[GGA-PBEsol] tetragonal InGa2 (I4/mmm, no. 139), in the unit cell of InSn2: mean nearest-neighbour (NN) spacing = 3.097 Å, average distance from the Ga site to its 12 nearest neighbors = 3.286 Å
[r²SCAN] rhombohedral Zr3NO (R-3, no. 148): mean atomic volume = 14.4 Å3/atom
[Tersoff (force field)] 21R-SiC: mean atomic volume = 10.4 Å3/atom; vs experimental value: SiC (P3m1): volume = 10.35 Å³/atom (diffraction)
[r²SCAN] orthorhombic Sr12Ag2TlIn (Cmmm, no. 65): density of states within about 0.4 eV of the Fermi energy = 0.895 states/eV per atom
[LDA] GaAlBAs3 (Cm) (remark: doubtful: it includes the strain energy of another functional's geometry): formation energy = -0.17 eV per atom
[GGA-PBEsol] trigonal Na2TeF6 (P-31m, no. 162), P-31m-type order, 33% pairs of dissimilar atoms: mean atomic volume = 12.7 Å3/atom
[GW (G₀W₀@r²SCAN)] NbSe2Cl2, free-standing 2D crystal: computed Eg = 3.04 eV
[GGA-PBEsol] orthorhombic Cd3Sn2SeTe4 (Imm2, no. 44): density of states within about 0.2 eV of the Fermi energy = 0.218 states/eV per atom
[PET-OMAD-S (machine-learned potential)] orthorhombic CuAgGa2Se4 (Aem2, no. 39): transverse acoustic velocity vT in polycrystalline form = 1.932 km/s, elastic Debye temperature θD = 227.1 K
[PET-OMat-S (machine-learned potential)] tetragonal HfCoAl5 (P4/mmm, no. 123): formation energy = -0.45 eV per atom
[HSE06] beta-Bi2O3, biaxially strained by -1% in the (001) plane: computed minimum direct energy gap = 2.627 eV; vs experimental value: unstrained Bi2O3 (β, tetragonal, P-421c): band gap = 2.58 eV
[MACE-MPA-0 (machine-learned potential)] palmierite-type Ba3Nb2O8 (R-3m, no. 166): mean atomic volume = 18.4 Å3/atom; vs experimental value: volume = 17.29 Å³/atom (diffraction)